Calculated properties

Compound & Space group & Case & lab value & Functional & Remark & Result \\
\hline
orthorhombic O$_{4}$SnV(100) & Cmmm & 13.0 Å slab & - & DFT (PBEsol) & - & surface energy 0.94 J/m2 \\
B2 FeV(110) & - & 8.0 Å slab & - & AM05 & - & work function 4.18 eV \\
γ-TiCu & P4/nmm & (101) surface, 16.6 Å film & - & DFT (PBEsol) & - & work function 4.37 eV \\
fluorite-type nickel disilicide(111) & - & 15.6 Å slab & - & LDA (VWN) & doubtful: it includes the strain energy of another functional's geometry & surface energy 1.30 J/m2 \\
wurtzite zinc oxide & - & - & volume 11.90 Å³/atom (293 K, diffraction) & DFT (PBEsol) & - & volume 11.8 Å³/atom \\
hexagonal CoCu(11-20) & P-6m2 & 6.1 Å slab & - & WC & - & work function 4.41 eV \\
cubic Fe (iron) & Fm-3m & - & Fe (γ, Fm-3m): ordered moment 0.7 μB (for Fe, neutron diffraction) & DFT (PBE) & doubtful & density of states within about 0.2 eV of the Fermi level 1.644 states/eV per atom; mean Fermi velocity 3.704 10⁵ m/s; largest spin moment on one atom 0.081 μB \\
MoTe$_{4}$W & - & 2D sheet & - & DFT (PBEsol) & - & lattice constant a 3.494 Å; lattice constant b 6.052 Å; height between the outermost atoms 3.613 Å \\